Calculated properties

We ran r2SCAN+U on tetragonal Mn(AsF6)2 [I-42d] and found that its dν/dP of the highest-wavenumber mode is 4.7 cm-1/GPa, its Grüneisen parameter γ_i of the highest-wavenumber mode is 0.12, its lowest mode Grüneisen constant from 50 cm-1 upwards is -0.03 and its bulk modulus B is 20 GPa.

We ran DFT (r2SCAN) on Mg2Si [Fm-3m] and found that its dν/dP of the highest-wavenumber mode is 9.0 cm-1/GPa, its Grüneisen parameter γ_i of the highest-wavenumber mode is 1.84, its lowest mode Grüneisen constant from 50 cm-1 upwards is 1.31 and its bulk modulus B is 58 GPa. Measurements on it find a bulk modulus of 55 GPa (Voigt average from measured stiffnesses).

We ran r2SCAN+rVV10 on Pd3P2S8 [P-3m1] and found that its dν/dP of the highest-wavenumber mode is 0.4 cm-1/GPa, its Grüneisen parameter γ_i of the highest-wavenumber mode is 0.01, its lowest mode Grüneisen constant from 50 cm-1 upwards is -0.2 and its bulk modulus B is 19 GPa. When it is measured, the bulk modulus is 17 GPa (powder, synchrotron XRD in a diamond anvil cell).

We ran DFT (r2SCAN) on YbCdSn [P-62m] and found that its dν/dP of the highest-wavenumber mode is 4.8 cm-1/GPa, its Grüneisen parameter γ_i of the highest-wavenumber mode is 1.70, its lowest mode Grüneisen constant from 50 cm-1 upwards is 1.4 and its bulk modulus B is 53 GPa.

We ran DFT (r2SCAN) on orthorhombic LiCaSb [Pnma] and found that its dν/dP of the highest-wavenumber mode is 14.8 cm-1/GPa, its Grüneisen parameter γ_i of the highest-wavenumber mode is 1.51, its lowest mode Grüneisen constant from 50 cm-1 upwards is 0.7 and its bulk modulus B is 37 GPa.

When cubic antiperovskite Ca3GeO [Pm-3m] is calculated with DFT (r2SCAN), the dν/dP of the highest-wavenumber mode is 12.2 cm-1/GPa, the Grüneisen parameter γ_i of the highest-wavenumber mode is 2.27, the lowest mode Grüneisen constant from 50 cm-1 upwards is 0.58 and the bulk modulus B is 65 GPa.

When Ti5Ga3 [I4/mcm] is calculated with DFT (r2SCAN), the dν/dP of the highest-wavenumber mode is 4.4 cm-1/GPa, the Grüneisen parameter γ_i of the highest-wavenumber mode is 1.75, the lowest mode Grüneisen constant from 50 cm-1 upwards is 0.4 and the bulk modulus B is 123 GPa.

We ran DFT (r2SCAN) on bradleyite (Na3Mg(CO3)(PO4)) and found that its dν/dP of the highest-wavenumber mode is 6.2 cm-1/GPa, its Grüneisen parameter γ_i of the highest-wavenumber mode is 0.27, its lowest mode Grüneisen constant from 50 cm-1 upwards is -0.9 and its bulk modulus B is 67 GPa.

When monoclinic Ta2O5 [C2/m] is calculated with r2SCAN+rVV10, the dν/dP of the highest-wavenumber mode is 7.1 cm-1/GPa, the Grüneisen parameter γ_i of the highest-wavenumber mode is 1.56 and the bulk modulus B is 222 GPa.

When Sr2MgMoO6 [I4/m] is calculated with DFT (r2SCAN), the dν/dP of the highest-wavenumber mode is 5.9 cm-1/GPa, the Grüneisen parameter γ_i of the highest-wavenumber mode is 1.03, the lowest mode Grüneisen constant from 50 cm-1 upwards is 0.64 and the bulk modulus B is 143 GPa.

When Y4ZrN5 [I4/m] is calculated with DFT (r2SCAN), the dν/dP of the highest-wavenumber mode is 3.6 cm-1/GPa, the Grüneisen parameter γ_i of the highest-wavenumber mode is 1.32, the lowest mode Grüneisen constant from 50 cm-1 upwards is 1.17 and the bulk modulus B is 186 GPa.

We ran r2SCAN+rVV10 on Zn3TeSe2 [Cc] and found that its dν/dP of the highest-wavenumber mode is 6.7 cm-1/GPa, its Grüneisen parameter γ_i of the highest-wavenumber mode is 1.88, its lowest mode Grüneisen constant from 50 cm-1 upwards is -1.0 and its bulk modulus B is 62 GPa.

We ran DFT (r2SCAN) on hexagonal Sc2O2S [P63/mmc] and found that its dν/dP of the highest-wavenumber mode is 2.7 cm-1/GPa, its Grüneisen parameter γ_i of the highest-wavenumber mode is 0.66, its lowest mode Grüneisen constant from 50 cm-1 upwards is 0.66 and its bulk modulus B is 151 GPa.

We ran DFT (r2SCAN) on hexagonal SrAl2O4 [P63] and found that its dν/dP of the highest-wavenumber mode is 4.9 cm-1/GPa, its Grüneisen parameter γ_i of the highest-wavenumber mode is 0.46, its lowest mode Grüneisen constant from 50 cm-1 upwards is -1.0 and its bulk modulus B is 87 GPa.

When monoclinic ZnNi4O5 [C2/m] is calculated with r2SCAN+U, the dν/dP of the highest-wavenumber mode is 3.3 cm-1/GPa, the Grüneisen parameter γ_i of the highest-wavenumber mode is 1.33, the lowest mode Grüneisen constant from 50 cm-1 upwards is 0.8 and the bulk modulus B is 209 GPa.

When LaNi2B2C [I4/mmm] is calculated with DFT (r2SCAN), the dν/dP of the highest-wavenumber mode is 5.8 cm-1/GPa, the Grüneisen parameter γ_i of the highest-wavenumber mode is 0.81, the lowest mode Grüneisen constant from 50 cm-1 upwards is 0.81 and the bulk modulus B is 173 GPa.

When β-Mg2P2O7 [C2/m] is calculated with DFT (r2SCAN), the dν/dP of the highest-wavenumber mode is 7.2 cm-1/GPa, the Grüneisen parameter γ_i of the highest-wavenumber mode is 0.81, the lowest mode Grüneisen constant from 50 cm-1 upwards is -2.1 and the bulk modulus B is 128 GPa.

We ran DFT (r2SCAN) on L12 TiZn3 and found that its dν/dP of the highest-wavenumber mode is 4.2 cm-1/GPa, its Grüneisen parameter γ_i of the highest-wavenumber mode is 1.73, its lowest mode Grüneisen constant from 50 cm-1 upwards is 1.73 and its bulk modulus B is 112 GPa.

When wurtzite AlN [P63mc] is calculated with DFT (r2SCAN), the dν/dP of the highest-wavenumber mode is 3.7 cm-1/GPa, the Grüneisen parameter γ_i of the highest-wavenumber mode is 1.05, the lowest mode Grüneisen constant from 50 cm-1 upwards is 0.01 and the bulk modulus B is 210 GPa. Measurements on it find a bulk modulus of 201 GPa.

When YNiP [P63/mmc] is calculated with DFT (r2SCAN), the dν/dP of the highest-wavenumber mode is 4.5 cm-1/GPa, the Grüneisen parameter γ_i of the highest-wavenumber mode is 1.65, the lowest mode Grüneisen constant from 50 cm-1 upwards is 0.1 and the bulk modulus B is 128 GPa.

When hexagonal Rb2GeSi3O9 [P63/m] is calculated with DFT (r2SCAN), the dν/dP of the highest-wavenumber mode is 6.0 cm-1/GPa, the Grüneisen parameter γ_i of the highest-wavenumber mode is 0.47, the lowest mode Grüneisen constant from 50 cm-1 upwards is -0.37 and the bulk modulus B is 93 GPa.

When CsCl-type PrHg is calculated with DFT (r2SCAN), the dν/dP of the highest-wavenumber mode is 3.9 cm-1/GPa, the Grüneisen parameter γ_i of the highest-wavenumber mode is 3.00, the lowest mode Grüneisen constant from 50 cm-1 upwards is 3.0 and the bulk modulus B is 60 GPa.

We ran DFT (r2SCAN) on trigonal LaAlSi2 [P-3m1] and found that its dν/dP of the highest-wavenumber mode is 6.4 cm-1/GPa, its Grüneisen parameter γ_i of the highest-wavenumber mode is 1.34, its lowest mode Grüneisen constant from 50 cm-1 upwards is 0.3 and its bulk modulus B is 80 GPa.

We ran DFT (r2SCAN) on rutile SnO2 [P42/mnm] and found that its dν/dP of the highest-wavenumber mode is 6.1 cm-1/GPa, its Grüneisen parameter γ_i of the highest-wavenumber mode is 1.63, its lowest mode Grüneisen constant from 50 cm-1 upwards is -6.2 and its bulk modulus B is 203 GPa. Measurements on it find a bulk modulus of 211.73 GPa (rutile, 298 K, isothermal, Hill average from single-crystal constants, ultrasonic pulse).